Computed values

Q: What does r²SCAN give for AgSbS in No. 12 (under 1.5 GPa) (remark: without LO-TO splitting)?
A: The highest-frequency Γ mode without LO–TO splitting is 295 1/cm.

Task: estimate the GGA-PBEsol result for SrMgAu2Sn2 in P-3m1.
Answer: bulk modulus 63 GPa

Q: What does HSE give for PdAuIn2 in P-3m1?
A: The V/N is 21.4 A^3/atom.

Task: estimate the GGA-PBEsol result for Ga3In2N4Sb in No. 8.
Answer: E_f -0.06 eV per atom

Q: What does r2SCAN+D3(BJ)-ATM give for CuAlGaO4 in No. 74?
A: The spin polarization near E_F is -96.11 % and the highest spin moment of any atom is 0.704 μ_B.

Q: What does GGA-PBEsol give for coesite (silica) ((010) in-plane biaxial strain of +1%)?
A: The V/N is 11.8 A^3/atom.
Experiment gives unstrained SiO2 (C2/c) a volume of 11.45 Å³/atom (diffraction).

Q: What does r²SCAN give for Fe5CoTe6 in No. 148?
A: The highest spin moment of any atom is 3.036 μ_B and the alloy formation enthalpy from the P63/mmc parent compounds CoTe and FeTe is -20.81 meV/atom.

Q: What does r²SCAN give for MgZnS2 in I-42d?
A: The computed band gap is 3.39 eV.

Q: What does GGA-PBEsol give for Ca2BiIO6 in R3 (remark: without LO-TO splitting)?
A: The highest-frequency Γ mode without LO–TO splitting is 602 1/cm.

Q: What does HSE give for Nb2W2CN in I-4m2?
A: The N(E) within ~0.2 eV of E_F is 0.322 states/eV per atom.

Task: estimate the LDA (VWN) result for HfRhCuSi2 in No. 119.
Answer: N(E) within ~0.2 eV of E_F 0.446 states/eV per atom

Task: estimate the HSE result for CsKFeGeTe4 in No. 23.
Answer: V/N 36.3 A^3/atom

Task: estimate the GGA-PBEsol result for WCo2 in No. 71.
Answer: a-axis lattice constant 2.607 Å, b-axis length 3.536 Å, unit-cell edge length c 7.713 Å, density ρ 14.09 g/cm3 and average nearest-neighbor distance 2.518 Å

Q: What does optPBE-vdW give for CaC2N2Se2 in C2/c (+2.4% uniaxial strain along [010])?
A: The strain energy is 1.030 meV/atom and the σ_uniaxial (tensile > 0) is 0.744 GPa.

Q: What does PET-MAD-S 1.6 (machine-learned potential) give for Ba4SSe3 in No. 47?
A: The G_H is 25.29 GPa, the Hill-averaged Young's modulus is 62.83 GPa, the Poisson's ratio (Voigt–Reuss–Hill average) is 0.242, the longitudinal wave velocity of the polycrystalline aggregate is 3.950 km/s, the polycrystalline shear wave velocity is 2.304 km/s and the Debye temperature derived from elastic moduli is 231.2 K.

Q: What does HSE06+D3 give for fluorine (F) in No. 176 (under 1 GPa)?
A: The frequency of the lowest Γ-point optical mode (negative values denote imaginary frequencies) is -45.24 1/cm.

Q: What does GFN1-xTB (tight binding) give for Nb in Im-3m (-2% biaxial strain in the (001) plane)?
A: The V/N is 18.7 A^3/atom.
In experiments on unstrained Nb (Im-3m), the volume is 17.98 Å³/atom (diffraction).

Task: estimate the r²SCAN result for Ni3O8 in R-3 (remark: not the ground state).
Answer: V/N 9.1 A^3/atom

Task: estimate the GGA-PBEsol result for wurtzite CdTe in P63mc (+1.5% biaxial strain in the (11-20) plane).
Answer: strain energy 2.968 meV/atom and mean in-plane stress (negative in compression) 0.940 GPa

Q: What does PET-OMAD-S (machine-learned potential) give for NaZnSeH in No. 166 ((11-20) in-plane biaxial strain of +0.75%)?
A: The V/N is 18.3 A^3/atom.

Q: What does HSE give for Cu2CdSnTe4 in No. 121?
A: The computed band gap is 0.73 eV.

Q: What does HSE give for Sn2Ge3C5Si2 in No. 1 (remark: doubtful: it includes the strain energy of another functional's geometry)?
A: The alloy formation enthalpy from the Cm parent compounds SnGe4Si and SnC4Si is 98.68 meV/atom.

Task: estimate the r²SCAN result for Pd7Cd in No. 225 (-2.4% [110] uniaxial strain).
Answer: density ρ 11.67 g/cm3, average nearest-neighbor distance 2.723 Å, shortest bond length from Pd to its first coordination sphere 2.723 Å, largest Pd–ligand distance in the first coordination shell 2.798 Å and mean lateral strain ε_lat 0.875 %

Task: estimate the HSE result for Hg2MgSSe2 in No. 156.
Answer: electron effective mass m* 0.07 m₀

Task: estimate the GGA-PBEsol result for Tl2SCl4IBr in No. 107.
Answer: ⟨ε_∞⟩ 6.347 and mean long-wavelength refractive index 2.519

Task: estimate the PET-MAD-S 1.6 (machine-learned potential) result for ZrAuGe2 in No. 123.
Answer: V/N 17.8 A^3/atom

Task: estimate the HSEsol result for CoNi5 in Cmmm.
Answer: N(E) within ~0.2 eV of E_F 0.367 states/eV per atom, spin polarization near E_F -41.46 % and highest spin moment of any atom 2.165 μ_B

Q: What does DFT-LDA give for MgZn2SeTe2 in No. 156 (+2.4% [0001] uniaxial strain)?
A: The V/N is 26.7 A^3/atom.

Q: What does GGA-PBEsol give for YLu3S8 in No. 1?
A: The V/N is 21.2 A^3/atom.

Q: What does r²SCAN give for Cu2Co2PtNi in No. 123 ((001) in-plane biaxial strain of -1%)?
A: The frequency of the lowest Γ-point optical mode (negative values denote imaginary frequencies) is 78.56 1/cm.

Q: What does r²SCAN give for WAlO4 in No. 65 (+3.6% biaxial strain in (010), no Poisson relaxation) (remark: without LO-TO splitting)?
A: The highest-frequency Γ mode without LO–TO splitting is 795 1/cm.

Q: What does DFT-LDA give for NaBaTeF in P4/nmm?
A: The ⟨ε_∞⟩ is 4.688, the mean long-wavelength refractive index is 2.165 and the extraordinary minus ordinary refractive index is -0.129.